Simulation summary

Ni₈CuAg (P4/m, no. 83) / MACE-MPA-0 (machine-learned potential) / elastic modulus C44: 109.8 GPa / polycrystalline Poisson's ratio ν (Hill average): 0.321 / longitudinal wave speed c_L in a polycrystal: 5.421 km s⁻¹ / polycrystalline transverse sound velocity: 2.786 km s⁻¹ / θ_D from the mean sound velocity: 409.5 K
Cr₃NiSi₄ (R3, no. 146) / SevenNet-0 (machine-learned potential) / elastic modulus C44: 36.42 GPa / polycrystalline Poisson's ratio ν (Hill average): 0.400 / longitudinal wave speed c_L in a polycrystal: 6.022 km s⁻¹ / polycrystalline transverse sound velocity: 2.460 km s⁻¹ / θ_D from the mean sound velocity: 362.4 K
Si3Ge2Sn (I-4m2) / DFT-PBEsol / elastic modulus C44: 56.77 GPa / polycrystalline Poisson's ratio ν (Hill average): 0.239 / theoretical Vickers hardness (H_v, empirical model): 7.060 GPa / longitudinal wave speed c_L in a polycrystal: 5.700 km s⁻¹ / polycrystalline transverse sound velocity: 3.339 km s⁻¹ / θ_D from the mean sound velocity: 387.7 K
Cd₃WN₄ (I4̄2m, no. 121) / MACE-MPA-0 (machine-learned potential) / elastic modulus C44: 44.07 GPa / polycrystalline Poisson's ratio ν (Hill average): 0.369 / longitudinal wave speed c_L in a polycrystal: 4.520 km s⁻¹ / polycrystalline transverse sound velocity: 2.059 km s⁻¹ / θ_D from the mean sound velocity: 275.4 K
LiTaPtZn (F4̄3m, no. 216) / DFT-r2SCAN / elastic modulus C44: 131.8 GPa / polycrystalline Poisson's ratio ν (Hill average): 0.300 / longitudinal wave speed c_L in a polycrystal: 4.654 km s⁻¹ / polycrystalline transverse sound velocity: 2.488 km s⁻¹ / θ_D from the mean sound velocity: 339.9 K
IrCoNi₄Al₆ (I4mm, no. 107) / PET-OMat-S (machine-learned potential) / elastic modulus C44: 120.7 GPa / polycrystalline Poisson's ratio ν (Hill average): 0.326 / longitudinal wave speed c_L in a polycrystal: 5.946 km s⁻¹ / polycrystalline transverse sound velocity: 3.020 km s⁻¹ / θ_D from the mean sound velocity: 436.3 K
AgBGeSe₄ (I4̄, no. 82) / MACE-MPA-0+D3(BJ) (machine-learned potential) / elastic modulus C44: 22.74 GPa / polycrystalline Poisson's ratio ν (Hill average): 0.363 / longitudinal wave speed c_L in a polycrystal: 3.502 km s⁻¹ / polycrystalline transverse sound velocity: 1.626 km s⁻¹ / θ_D from the mean sound velocity: 192.6 K
ZrTlAl₂ (P4/mmm, no. 123) / MACE-MPA-0 (machine-learned potential) / elastic modulus C44: 56.60 GPa / polycrystalline Poisson's ratio ν (Hill average): 0.293
TiPd (P4/nmm, no. 129) / PET-MAD-S 1.6 (machine-learned potential) / elastic modulus C44: 79.80 GPa / polycrystalline Poisson's ratio ν (Hill average): 0.331
MnZn₄Cd₂ (I4/mmm, no. 139) / MACE-MPA-0 (machine-learned potential) (remark: not the ground state) / elastic modulus C44: 35.88 GPa / polycrystalline Poisson's ratio ν (Hill average): 0.310 / longitudinal wave speed c_L in a polycrystal: 3.779 km s⁻¹ / polycrystalline transverse sound velocity: 1.982 km s⁻¹ / θ_D from the mean sound velocity: 252.3 K
Gd2PtAl4Si2 (I4/mmm) / PET-OMat-S (machine-learned potential) / elastic modulus C44: 52.67 GPa / polycrystalline Poisson's ratio ν (Hill average): 0.250 / longitudinal wave speed c_L in a polycrystal: 5.106 km s⁻¹ / polycrystalline transverse sound velocity: 2.947 km s⁻¹ / θ_D from the mean sound velocity: 363.2 K
PuIn₂ (P6/mmm, no. 191) / SevenNet-l3i5 (machine-learned potential) (remark: not the ground state) / elastic modulus C44: 11.12 GPa / polycrystalline Poisson's ratio ν (Hill average): 0.449
NaMnAs (P4/nmm), at 4.5 GPa / PET-OMat-S (machine-learned potential) / elastic modulus C44: 27.98 GPa / polycrystalline Poisson's ratio ν (Hill average): 0.285 / longitudinal wave speed c_L in a polycrystal: 4.579 km s⁻¹ / polycrystalline transverse sound velocity: 2.513 km s⁻¹ / θ_D from the mean sound velocity: 324.8 K
InSb (P63/mmc), on the lattice of InAs / SevenNet-l3i5 (machine-learned potential) / elastic modulus C44: 33.84 GPa / polycrystalline Poisson's ratio ν (Hill average): 0.465; vs lab value: unstrained InSb (F-43m): Poisson's ratio 0.298 (isotropic average of measured elastic constants)
Mg₆S₅Te (R3, no. 146) / PET-OMat-S (machine-learned potential) / elastic modulus C44: 16.15 GPa / polycrystalline Poisson's ratio ν (Hill average): 0.344 / longitudinal wave speed c_L in a polycrystal: 5.441 km s⁻¹ / polycrystalline transverse sound velocity: 2.653 km s⁻¹ / θ_D from the mean sound velocity: 304.8 K
ZrPt₇ (I4/mmm, no. 139) / MACE-MPA-0 (machine-learned potential) / elastic modulus C44: 89.63 GPa / polycrystalline Poisson's ratio ν (Hill average): 0.351 / longitudinal wave speed c_L in a polycrystal: 4.205 km s⁻¹ / polycrystalline transverse sound velocity: 2.017 km s⁻¹ / θ_D from the mean sound velocity: 267.1 K
LiRhS₂ (R3̄m, no. 166) / PET-OMat-S (machine-learned potential) / elastic modulus C44: 14.06 GPa / polycrystalline Poisson's ratio ν (Hill average): 0.330 / longitudinal wave speed c_L in a polycrystal: 4.856 km s⁻¹ / polycrystalline transverse sound velocity: 2.448 km s⁻¹ / θ_D from the mean sound velocity: 324.6 K
AgAlPbSe4 (I-4) / PET-OMAD-S (machine-learned potential) / elastic modulus C44: 23.10 GPa / polycrystalline Poisson's ratio ν (Hill average): 0.278 / longitudinal wave speed c_L in a polycrystal: 2.810 km s⁻¹ / polycrystalline transverse sound velocity: 1.558 km s⁻¹ / θ_D from the mean sound velocity: 172.4 K
cobalt metaphosphate (P3̄1m, no. 162), at the lattice parameters of CoAs₂O₆ / optPBE-vdW / elastic modulus C44: 35.01 GPa / maximum site-projected spin moment: 2.658 Bohr magnetons / polycrystalline Poisson's ratio ν (Hill average): 0.222 / longitudinal wave speed c_L in a polycrystal: 6.418 km s⁻¹ / polycrystalline transverse sound velocity: 3.836 km s⁻¹ / θ_D from the mean sound velocity: 580.4 K
HgInSbSe (R3m) / WC / elastic modulus C44: 14.97 GPa / polycrystalline Poisson's ratio ν (Hill average): 0.340 / longitudinal wave speed c_L in a polycrystal: 3.263 km s⁻¹ / polycrystalline transverse sound velocity: 1.608 km s⁻¹ / θ_D from the mean sound velocity: 168.8 K
FePt9Cu2 (P4/mmm) / EAM (force field) / elastic modulus C44: 99.38 GPa / polycrystalline Poisson's ratio ν (Hill average): 0.369 / longitudinal wave speed c_L in a polycrystal: 4.371 km s⁻¹ / polycrystalline transverse sound velocity: 1.989 km s⁻¹ / θ_D from the mean sound velocity: 277.5 K
Hg₅ZnS₂Te₄ (P3m1, no. 156), at the lattice parameters of Cd₅ZnS₂Te₄ / SOGGA / elastic modulus C44: 12.00 GPa / polycrystalline Poisson's ratio ν (Hill average): 0.374 / longitudinal wave speed c_L in a polycrystal: 3.030 km s⁻¹ / polycrystalline transverse sound velocity: 1.358 km s⁻¹ / θ_D from the mean sound velocity: 147.7 K
lanthanum bromide (R3̄, no. 148) / MACE-MPA-0+D3(BJ) (machine-learned potential) / elastic modulus C44: 2.55 GPa / polycrystalline Poisson's ratio ν (Hill average): 0.383
NbMoCo₆ (P6̄m2, no. 187) / MACE-MPA-0 (machine-learned potential) / elastic modulus C44: 88.39 GPa / polycrystalline Poisson's ratio ν (Hill average): 0.301 / longitudinal wave speed c_L in a polycrystal: 6.298 km s⁻¹ / polycrystalline transverse sound velocity: 3.363 km s⁻¹ / θ_D from the mean sound velocity: 490.2 K
MnWB (P4/mbm, no. 127) / DFT-HSE06 (remark: doubtful) / elastic modulus C44: 98.67 GPa / maximum site-projected spin moment: 4.014 Bohr magnetons / polycrystalline Poisson's ratio ν (Hill average): 0.196 / longitudinal wave speed c_L in a polycrystal: 5.766 km s⁻¹ / polycrystalline transverse sound velocity: 3.544 km s⁻¹ / θ_D from the mean sound velocity: 505.7 K
LaAgZn2 (Fm-3m) / DFT-r2SCAN / elastic modulus C44: 11.02 GPa / polycrystalline Poisson's ratio ν (Hill average): 0.404 / longitudinal wave speed c_L in a polycrystal: 3.371 km s⁻¹ / polycrystalline transverse sound velocity: 1.351 km s⁻¹ / θ_D from the mean sound velocity: 165.9 K
Hf₄MoN₄ (I4/m, no. 87) / PET-MAD-S 1.6 (machine-learned potential) / elastic modulus C44: 120.4 GPa / polycrystalline Poisson's ratio ν (Hill average): 0.282 / longitudinal wave speed c_L in a polycrystal: 5.499 km s⁻¹ / polycrystalline transverse sound velocity: 3.029 km s⁻¹ / θ_D from the mean sound velocity: 434.6 K
Y₃Cu₃SeS₅ (P31m, no. 157) / PET-OMat-S (machine-learned potential) / elastic modulus C44: 27.42 GPa / polycrystalline Poisson's ratio ν (Hill average): 0.296 / longitudinal wave speed c_L in a polycrystal: 5.078 km s⁻¹ / polycrystalline transverse sound velocity: 2.731 km s⁻¹ / θ_D from the mean sound velocity: 329.6 K
ordered Sr₀.₂₅Ca₀.₇₅Mg (P4/mmm, no. 123) / PET-OMat-S (machine-learned potential) / elastic modulus C44: 20.15 GPa / polycrystalline Poisson's ratio ν (Hill average): 0.262 / longitudinal wave speed c_L in a polycrystal: 4.469 km s⁻¹ / polycrystalline transverse sound velocity: 2.537 km s⁻¹ / θ_D from the mean sound velocity: 263.1 K
RePt₃ (P6₃/mmc, no. 194) / DFT-r2SCAN / elastic modulus C44: 88.82 GPa / polycrystalline Poisson's ratio ν (Hill average): 0.339 / longitudinal wave speed c_L in a polycrystal: 4.608 km s⁻¹ / polycrystalline transverse sound velocity: 2.275 km s⁻¹ / θ_D from the mean sound velocity: 307.8 K
K₂TiFCl₄ (P4/mmm, no. 123) / SevenNet-0 (machine-learned potential) / elastic modulus C44: 7.52 GPa / polycrystalline Poisson's ratio ν (Hill average): 0.279 / longitudinal wave speed c_L in a polycrystal: 3.711 km s⁻¹ / polycrystalline transverse sound velocity: 2.054 km s⁻¹ / θ_D from the mean sound velocity: 225.6 K
NiCu₄Al₂ (R3̄m, no. 166) / SevenNet-0 (machine-learned potential) / elastic modulus C44: 43.02 GPa / polycrystalline Poisson's ratio ν (Hill average): 0.342 / longitudinal wave speed c_L in a polycrystal: 4.923 km s⁻¹ / polycrystalline transverse sound velocity: 2.411 km s⁻¹ / θ_D from the mean sound velocity: 346.6 K